First-principles data

BiGaO3 [#161] | DFT (PBEsol) | energy of formation -1.61 eV per atom
rock-salt BiSe, at a pressure of 2 GPa | DFT (PBEsol) | volume 27.9 Å³ per atom [expt.: BiSe (Fm-3m) at ambient pressure: volume 26.87 Å³/atom (diffraction)]
RbVF6 [P42/mcm] | PBE+U | energy of formation -3.02 eV per atom
21R-SiC [#160], (0001) biaxial strain, ε = +1% | PET-MAD-S 1.6 (machine-learned potential) | energy relative to the unstrained cell 3.518 meV/atom | mean in-plane stress, positive in tension 5.323 GPa
PbZrO3 [#38], uniaxial strain ∥ [010]: -2% | DFT (PBEsol) | mean electron mass 0.34 electron masses
ScTaO4 [#4] | DFT (PBEsol) | volume 10.8 Å³ per atom
ordered InGa0.5Al0.5S3 [#146] | MACE-MPA-0 (machine-learned potential) | lowest optical phonon at the zone centre (negative if imaginary) 56.21 cm⁻¹
FeAlO3 [#155] | MACE-MPA-0 (machine-learned potential) (remark: not the ground state) | volume 9.7 Å³ per atom [expt.: FeAlO3 (Pna21): volume 9.82 Å³/atom (30 K, diffraction)]
Ga2AlN3 [Immm], -0.5% uniaxial strain along [001] | HSE06@PBE | theoretical smallest direct gap 2.720 eV [expt.: Ga2AlN3 (alloy, P63mc): band gap 4.09 eV (film, photoluminescence peak)]
Ta2O5 [#55] | DFT (PBEsol) | volume 17.4 Å³ per atom [expt.: Ta2O5 (Pmmm): volume 12.73 Å³/atom (diffraction)]
ordered Ba0.5Sr0.5GaAs [#6] | MACE-MPA-0 (machine-learned potential) (remark: without LO-TO splitting) | top optical phonon 178 cm⁻¹
Ti2NBr [Pmm2], -0.75% biaxial strain in the (001) plane | DFT (PBE) | lattice constant a 3.012 Å | lattice constant b 3.119 Å | lattice constant c 6.024 Å | density 5.565 g/cm³ | mean distance to the nearest neighbour 2.291 Å | shortest distance from Br to its first shell of neighbours 2.672 Å
C15 CaAl2 [Fd-3m] | rev-vdW-DF2 | Poisson's ratio (Hill average) 0.192 | longitudinal speed of sound in a polycrystal 6.618 km/s | transverse speed of sound in a polycrystal 4.087 km/s | elastic Debye temperature 483.7 K
SrLaAlO4 [#107] | HSE06 hybrid DFT | theoretical smallest direct gap 4.836 eV
ordered W0.5Mo0.5N [#164], uniaxial strain ∥ [0001]: -1% | optB88-vdW | volume 10.2 Å³ per atom
HfTaSi2 [#65] | DFT (PBEsol) (remark: doubtful: it includes the strain energy of another functional's geometry) | energy of formation -0.39 eV per atom
ordered CsSnCl1.5Br1.5 [#99] | DFT (PBE) | hole mass (harmonic mean over directions) 0.075 m_e | energy relative to the P-4m2 order -1.019 meV/atom
SnMoO4 [#65], (001) biaxial strain, ε = +0.5% | DFT (PBE) | volume 12.3 Å³ per atom
IrCoAl2 [#123], uniaxial strain ∥ [100]: +1.6% | DFT (PBEsol) | volume 12.4 Å³ per atom
Fe2PtPdNi4 [#47] | PET-OMat-S (machine-learned potential) | bulk modulus 167 GPa
GdCo2GeSi [#107] | SCAN | net moment 1.43 μB per atom
ordered Hg0.5Zn0.5Al3 [#123] | PBE+D3(BJ) (remark: doubtful: it includes the strain energy of another functional's geometry) | energy of formation 0.09 eV per atom
TaMoN2 [#187], at a pressure of 6 GPa | r²SCAN+rVV10 | density of states within about 0.2 eV of the Fermi level 0.379 states/eV per atom
ordered Al0.5In1.5O3 [#146] | DFT-LDA | theoretical smallest direct gap 1.507 eV